First-principles data

3R-WSe2 by r²SCAN+rVV10 → electron DOS effective mass 1.8 m0, effective density of states in the conduction band at room temperature 6.1e+19 cm^-3, gap to the next-higher conduction band 0.96 eV, hole mass 0.84 m0, density-of-states mass md* for holes 0.84 m0, effective density of states in the valence band at room temperature 1.9e+19 cm^-3 [experiment: WSe2 (monolayer, P63/mmc): hole mass = 0.45 m_e (monolayer, temperature dependence of Shubnikov-de Haas oscillation amplitude)]
Cs2RhBr2F4 (I4/mmm, #139) by r²SCAN+rVV10 → electron DOS effective mass 10 m0, effective density of states in the conduction band at room temperature 8.3e+20 cm^-3, separation between the lowest conduction band and the next one of the same spin 1.48 eV, energy distance to the bottom of the conduction band of opposite spin 1.05 eV, hole mass 2.5 m0, density-of-states mass md* for holes 2.5 m0
RbK3Au2As2 (Pm, #6) by r²SCAN+rVV10 → electron DOS effective mass 0.42 m0, effective density of states in the conduction band at room temperature 6.9e+18 cm^-3, gap to the next-higher conduction band 0.54 eV, hole mass 2.7 m0, density-of-states mass md* for holes 3.8 m0, effective density of states in the valence band at room temperature 1.9e+20 cm^-3
Cs2Zn2CrTe4 (C2/m, #12) by r²SCAN+rVV10 → electron DOS effective mass 4.2 m0, effective density of states in the conduction band at room temperature 2.2e+20 cm^-3, separation between the lowest conduction band and the next one of the same spin 0.59 eV, hole mass 6.6 m0, density-of-states mass md* for holes 7.8 m0, effective density of states in the valence band at room temperature 5.5e+20 cm^-3
ZnS (P3m1, #156) by r2SCAN → electron DOS effective mass 0.20 m0, effective density of states in the conduction band at room temperature 2.3e+18 cm^-3, gap to the next-higher conduction band 0.03 eV, hole mass 1.4 m0, density-of-states mass md* for holes 1.8 m0, effective density of states in the valence band at room temperature 6.1e+19 cm^-3 [experiment: ZnS (phase not stated): hole mass = 0.58 m_e]
inverse spinel NiAl2O4 (P4122, #91) by r²SCAN+U → electron DOS effective mass 8.3 m0, effective density of states in the conduction band at room temperature 6e+20 cm^-3, separation between the lowest conduction band and the next one of the same spin 0.01 eV, hole mass 9.2 m0, density-of-states mass md* for holes 11 m0, effective density of states in the valence band at room temperature 9.2e+20 cm^-3
BaSrHf2O6 (I-42m, #121) by r2SCAN → electron DOS effective mass 1.4 m0, effective density of states in the conduction band at room temperature 4.4e+19 cm^-3, gap to the next-higher conduction band 0.00 eV, hole mass 2.4 m0, density-of-states mass md* for holes 9.2 m0, effective density of states in the valence band at room temperature 7e+20 cm^-3
iseite (Mn2Mo3O8) by r²SCAN+U → electron DOS effective mass 15 m0, effective density of states in the conduction band at room temperature 1.4e+21 cm^-3, separation between the lowest conduction band and the next one of the same spin 0.02 eV, hole mass 19 m0, density-of-states mass md* for holes 18 m0, effective density of states in the valence band at room temperature 2e+21 cm^-3